DFT results

compound & space group & system & method & volume [Å³/atom] & observed \\
\hline
TiWCoAl$_{3}$ & Amm2 & - & DFT (PBE) & 14.6 & - \\
Li$_{2}$AgIn & F-43m & - & DFT (PBEsol) & 17.0 & volume = 17.74 Å³/atom (diffraction) \\
LiVO$_{2}$ & R-3m & - & PET-OMAD-S (machine-learned potential) & 8.2 & - \\
InB$_{6}$As$_{7}$ & Fmm2 & - & GFN1-xTB (tight binding) & 17.6 & - \\
WO3 & Pm-3m & +0.8% uniaxial strain along [001] & WC & 13.9 & unstrained WO3 (P21/c): volume = 13.22 Å³/atom (diffraction) \\
DyNi6Sn6 & P6/mmm & - & DFT (PBE) & 17.0 & - \\
hexagonal LaCl3 & P63/m & +3.6% biaxial strain in the (0001) plane & MACE-MPA-0 (machine-learned potential) & 28.6 & - \\
TaSbS$_{5}$ & I4mm & - & DFT (PBE) & 36.4 & - \\
TaNb3N4 & C2/m & at 5 GPa & DFT (PBEsol) & 10.4 & - \\
HfO$_{6}$RuSr$_{2}$ & P4/mmm & - & DFT (PBE) & 13.3 & - \\
Ni$_{2}$AuSb & Fm-3m & - & revPBE & 15.2 & - \\
NaLiP$_{2}$F$_{12}$ & R-3m & - & DFT (PBE) & 13.9 & - \\
Al$_{4}$N$_{3}$P & P3m1 & - & DFT (PBEsol) & 12.5 & - \\
palladium silicide & P6$_{3}$/mmc & at 20 gigapascals & rSCAN & 13.0 & Pd2Si (P-62m) at ambient pressure: volume = 13.94 Å³/atom (diffraction) \\
cubic barium stannate & Pm-3m & - & DFT (PBE) & 14.7 & volume = 13.87 Å³/atom (diffraction) \\
Gd$_{6}$CdSi$_{2}$Te$_{14}$ & P3 & - & PBE+U & 31.0 & - \\
calcite-type ScBO3 & R-3c & - & MACE-MPA-0 (machine-learned potential) & 10.3 & volume = 9.93 Å³/atom (diffraction) \\
Co$_{2}$NiAl & Fm-3m & at 6 gigapascals & DFT (PBEsol) & 10.6 & - \\
TaVMoC$_{2}$ & R3m & +3% uniaxial strain parallel to [1-100] & PET-OMat-S (machine-learned potential) & 11.7 & - \\
A15 V$_{3}$Pb & - & - & DFT (PBEsol) & 15.2 & volume = 15.04 Å³/atom (diffraction) \\
magnesium titanate & I4/mcm & at 4 gigapascals & MACE-MPA-0 (machine-learned potential) & 10.5 & MgTiO3 (R-3) at ambient pressure: volume = 10.26 Å³/atom (diffraction) \\
PdPbBi & I4mm & +1.5% biaxial strain in the (001) plane & PBE+D3(BJ) & 24.4 & - \\
beta-PbO2 & P42/mnm & - & SevenNet-0 (machine-learned potential) & 14.8 & volume = 13.88 Å³/atom (diffraction) \\
Al$_{4}$B$_{4}$N$_{7}$As & Pm & - & r2SCAN+rVV10 & 12.2 & - \\